First-principles data

GGA-PBEsol gives the Al₇Ru₅Zn (001) surface (I4mm) a γ_surf of 1.14 J/m2.

r²SCAN predicts that LiPSeZn₂ (R3m) has a high-frequency dielectric constant ε_∞ (r2SCAN) of 7.53.

r2SCAN+rVV10 predicts that the (110) surface of SnICl (Pca21) has a γ_surf of 0.17 J/m2.

r²SCAN predicts that N₄₈W₃₁ (C2) (remark: the magnetic order is undecided) has a highest magnetic moment on any atom of 0.08 μB, a saturation magnetization of 0.02 T and an absolute value of the spin polarization at E_F of 14 %.

r²SCAN gives the Bi₂NiTl (101) surface (Pnma) (spin-unpolarized) a γ_surf of 0.18 J/m2.

r²SCAN gives AuCu3-type GdSn₃ an E_form of -0.42 eV per atom. Experiment gives it a formation enthalpy of -49.65 kcal/mol (AuCu3 type).

a learned potential, on slabs that it relaxed and DFT didn't gives A-type Gd₂O₃ (face: (0 0 1)) a Wulff-averaged surface energy from slabs optimized by a machine learning interatomic potential without DFT relaxation of 1.16 J/m2, a fractional contribution of the dominant facet family to the Wulff surface area, using MLFF-relaxed rather than DFT-relaxed slabs of 59 %, a flatness of the Wulff construction from slabs optimized with a machine-learned interatomic potential and not with DFT of 1.13, an equilibrium morphology elongation (slabs optimised with an ML potential, not with DFT) of 1, a sphericity Ψ of the Wulff construction from slabs optimized with a machine-learned interatomic potential and not with DFT of 0.90 and a relative area of the {001} form in the equilibrium morphology (slabs optimised with a machine-learning force field, not by DFT) of 20 %.

r2SCAN+rVV10 gives Bi₂CoNi₂S₂ (C2/m) an E_form of -0.27 eV per atom.

r2SCAN+rVV10 predicts that MoS4 (I4/mcm) has a density of 3.48 g/cm³, an energy above the lowest-energy combination of other phases of 352 meV per atom and an energy of cohesion of 3.88 eV per atom.

r²SCAN predicts that Au₂N₃Nb₄ (R3̄m) has a shear modulus of 102 GPa and an E of 268 GPa.

r²SCAN predicts that Ga₄In₂Mg₅O₂₄P₄ (C2/m) has a volume per atom of 10.6 Å3/atom.

r²SCAN predicts that Al₂BaO₄ (P6₃/mcm) has a volume per atom of 14.5 Å3/atom. When Al2BaO4 (P6322) is measured, the volume is 14.88 Å³/atom (diffraction).

r²SCAN gives NaTi9Ta4NS25 (P1) a magnetic moment per atom of 0.00 μ_B/atom.

r2SCAN+rVV10 gives Se₅TeW₃ (Cmc2₁) a volume per atom of 21.6 Å3/atom.

r2SCAN, against HSE06's band edges predicts that interstitial H in HgZn4Te5 (I-4) has a donor ionization energy of 0.61 eV, an acceptor transition level relative to the valence band maximum of 1.09 eV, a min(E_T − E_V, E_C − E_T) for the deepest defect level of 0.61 eV and an E_f(H_i⁺, E_F = E_VBM) of 1.04 eV.

r²SCAN gives AsCo₄Ge₃ (P1̄) an E_form of -0.12 eV per atom.